Simulation summary

Crystal & Symmetry & Case & Method & Remark & Result & experiment \\
\hline
perovskite YVO$_{3}$ & Pnma & (001) slab, 7.8 Å slab & DFT-PBEsol & - & magnetic moment 0.40 μ_B/atom & - \\
AgTl$_{3}$Te$_{2}$ & P2$_{1}$/c & neutral Te antisite on the Ag site, relative to the pure elements, supercell of 24 atoms & DFT-r2SCAN & - & E$_{f}$ 0.97 eV & - \\
Sr$_{3}$AgIn & Cmcm & (001) slab, 8.5 Å slab & DFT-PBEsol & - & surface energy 0.54 J/m^2 & - \\
NiBiTe & P3m1 & (11-20) surface, 12.0 Å film & DFT-HSE06 & doubtful: it includes the strain energy of another functional's geometry & surface energy 0.59 J/m^2 & - \\
InGaAlP$_{3}$ & Pm & neutral In monovacancy (site 1 of 2), 24-atom simulation cell & DFT-HSE06 & - & theoretical largest eigenvalue gap in the neighborhood of the Fermi level 1.723 eV; theoretical occupied-unoccupied gap 0.000 eV & - \\
RbBrF & I4/mmm & - & SevenNet-l3i5 (machine-learned potential) & - & shear modulus (VRH average) 7.24 GPa; Hill-averaged Young's modulus 19.18 GPa; elastic stiffness constant C$_{11}$ 28.15 GPa; elastic stiffness constant C$_{12}$ 9.53 GPa; elastic stiffness constant C$_{13}$ 11.39 GPa; elastic stiffness constant C$_{33}$ 48.80 GPa & - \\
Nb$_{2}$Sn & I4/mmm & neutral Nb monovacancy, 27-atom simulation cell & DFT-r2SCAN & - & mean outward relaxation of the nearest neighbours around the defect -0.006 angstrom; maximum change in position of a host atom 0.058 angstrom & - \\
Hf$_{2}$VN$_{3}$ & P$\bar{3}$m1 & (10$\bar{1}$0) slab, 5.4 Å slab & DFT-r2SCAN & doubtful & average nearest-neighbor distance ⟨d$_{NN}$⟩ 2.015 angstrom; z$_{max}$ − z$_{min}$ of the slab's atomic positions 4.216 angstrom; separation of the closest pair of atoms 1.845 angstrom & - \\
corundum-type vanadium sesquioxide & R$\bar{3}$c & (10$\bar{1}$1) slab, 4.0 Å slab & DFT-HSE06 & - & max. atomic spin moment m$_{s}$ 1.739 μ_B & - \\
La6Sn2NO & Fm-3m & C substituting for N, 1 in 4 & DFT-r2SCAN & - & D(E) averaged from about 0.4 eV below to about 0.4 eV above E$_{F}$ 0.698 states/eV per atom & - \\
Ir2RhPt & P4/mmm & neutral Rh-on-Ir antisite, 32-atom cell, from the pure elements & DFT-PBEsol & - & E$_{f}$ -0.19 eV & - \\
Cs$_{2}$BaThS$_{4}$ & P2/m & As-for-S substitution (next to 1 Th), doped with 12.5% arsenic & r2SCANh & doubtful & theoretical largest eigenvalue gap in the neighborhood of the Fermi level 1.145 eV & - \\
A-type Y2O3 & P-3m1 & (10-11) surface, 11.1 Å film & HISS & - & theoretical smallest direct gap 1.629 eV & bulk Y2O3 (bixbyite, Ia-3): band gap 5.5 eV \\
CaIn$_{2}$PbBr$_{6}$ & R3 & neutral In monovacancy (site 1 of 2), relative to the pure elements, supercell of 30 atoms & DFT (LDA) & doubtful: it includes the strain energy of another functional's geometry & E$_{f}$ 1.56 eV & - \\
Nb3Ir & Pm-3n & Rh substituting for Nb, 1 in 24 & rev-vdW-DF2 & doubtful: it includes the strain energy of another functional's geometry & substitution energy 0.09 eV & - \\
Cu2I4BrCl & Pm & - & PBEsol+U & doubtful: it includes the strain energy of another functional's geometry & mixing energy relative to CuI$_{2}$Br and CuI$_{2}$Cl in the P21/m structure 2.173 meV per atom & - \\